InSi26C27 [F-43m] was studied in GGA-PBE (remark: doubtful: the moment doesn't fit the electron count, so bands are partly filled on this k-mesh), where its calculated maximum gap around the Fermi energy equals 1.102 eV and its calculated electronic gap between occupied and empty levels equals 0.000 eV.

Zr substituting for Ga in Al3GaO6 [R3] (1 in 4) was studied in r2SCAN0 (remark: doubtful: the moment doesn't fit the electron count, so bands are partly filled on this k-mesh), where its calculated maximum gap around the Fermi energy equals 7.137 eV, its calculated electronic gap between occupied and empty levels equals 0.000 eV, its M_tot per cell equals 0.750 Bohr magnetons and its max. atomic spin moment m_s equals 0.280 Bohr magnetons. When Al3GaO6 (alloy, R-3c) is measured, the band gap is 7.88 eV (film, XPS energy-loss onset).

Neutral antisite aluminum on the scandium sublattice (site 2 of 2) in ordered Sc0.5In0.25Al0.25N [P2/m] (32 atoms per supercell) was studied in GGA-PBEsol, where its calculated maximum gap around the Fermi energy equals 1.499 eV and its calculated electronic gap between occupied and empty levels equals 1.499 eV.

Sulfur replacing nitrogen (next to 2 Ge and 1 Si) in GeSiN2O [P21] (8.33% S doping) was studied in DFT-LDA, where its calculated maximum gap around the Fermi energy equals 1.961 eV and its calculated electronic gap between occupied and empty levels equals 0.193 eV.

Within GGA-PBEsol, scandium indium nitride (Sc2InN3) [P-3m1] is found to have a calculated maximum gap around the Fermi energy of 0.972 eV and a calculated electronic gap between occupied and empty levels of 0.972 eV.

Within AM05, antimony replacing tellurium (site 4 of 6) in magnesium cadmium zinc telluride (Mg2CdZn3Te6) [P3m1] (16.7% Sb doping) is found to have a calculated maximum gap around the Fermi energy of 0.434 eV and a calculated electronic gap between occupied and empty levels of 0.000 eV.

Within r2SCAN meta-GGA, a neutral vacancy on the selenium sublattice in AuGaGeSe4 [I-4] (35 atoms per supercell) is found to have a calculated maximum gap around the Fermi energy of 0.849 eV and a calculated electronic gap between occupied and empty levels of 0.849 eV.

A neutral Hg-on-Cd antisite (site 3 of 5) in Cd5HgS6 [P3m1] (36-atom cell) was studied in HSE06@PBE, where its calculated maximum gap around the Fermi energy equals 1.469 eV and its calculated electronic gap between occupied and empty levels equals 1.469 eV.